Computed values

| Crystal | Symmetry | System | Method | Mean atomic volume [Å³ per atom] | experiment |
|---|---|---|---|---|---|
| hcp Ru | P63/mmc | -0.5% biaxial strain in the (0001) plane | PET-OMat-S (machine-learned potential) | 13.7 | unstrained Ru (P63/mmc): volume 13.55 Å³/atom (diffraction) |
| B2 ZrRu | Pm3̄m | - | revPBE | 17.7 | volume 17.16 Å³/atom (diffraction) |
| Mg₂AgSn₂ | I4₁/amd | ε_biax = +2.25% in the (100) plane | SevenNet-l3i5 (machine-learned potential) | 24.3 | - |
| Ga₂AlAs₃ | P3m1 | - | LDA | 22.2 | - |
| AlBN₂ | P3m1 | ε_biax = -1.6% in the (0001) plane | PBEsol | 8.0 | - |
| ordered Sn₀.₂Si₀.₈C | I4̄m2 | ε_biax = -1.5% in the (001) plane | GFN1-xTB (tight binding) | 11.5 | - |
| Al2GaP2As | P3m1 | +1.5% biaxial strain in the (10-10) plane | GFN1-xTB (tight binding) | 22.4 | - |
| Cu₄GaNbO₈ | I4̄m2 | - | r2SCAN | 11.4 | - |
| ordered Sn₀.₅Ge₀.₅ | F4̄3m | uniaxial [111] strain of -1% | GFN1-xTB (tight binding) | 28.2 | - |
| rock-salt AlP | Fm3̄m | - | PET-OMat-S (machine-learned potential) | 16.2 | - |
| Se | C2/m | - | WC | 22.5 | Se (P21/c): volume 30.28 Å³/atom (diffraction) |
| Co₆MoSi₆ | P6/mmm | - | PBE | 11.6 | - |
| Fe₇CoB₄ | Amm2 | at a pressure of 2.5 GPa | MACE-MPA-0 (machine-learned potential) | 8.9 | - |
| Al | Fm-3m | - | PBE | 16.4 | volume 16.60 Å³/atom (diffraction) |
| Sr₂HfZrO₆ | Fm3̄m | - | r2SCAN | 14.1 | - |
| ordered InP₀.₁₂₅As₀.₈₇₅ | R3 | - | PET-OMat-S+D3(BJ) (machine-learned potential) | 25.5 | - |
| Dion–Jacobson layered perovskite CsLaNb₂O₇ | - | uniaxial [100] strain of +1% | PET-MAD-S 1.6 (machine-learned potential) | 15.7 | unstrained CsLaNb2O7 (P4/mmm): volume 15.49 Å³/atom (296 K, diffraction) |
| SnCd2Se2Te | Immm | - | MACE-MPA-0 (machine-learned potential) | 26.7 | - |
| Mg5Zn3Se6Te2 | P1 | P1 order with 58% unlike pairs | LDA | 25.5 | - |
| HfZrS3Se | P3m1 | - | MACE-MPA-0+D3(BJ) (machine-learned potential) | 22.4 | - |
| SnTiTe₄ | P3̄m1 | at a pressure of 4.5 GPa | rev-vdW-DF2 | 26.6 | - |
| GaAl₆As₆Sb | R3m | ε_biax = -0.5% in the (0001) plane | PBE | 24.3 | - |
| CoAl₃ | P6̄m2 | - | PET-OMat-S (machine-learned potential) | 14.4 | - |
| ordered In₀.₅Ga₀.₅N | P3m1 | P3m1 ordering, 25% unlike pairs | PBEsol | 13.4 | - |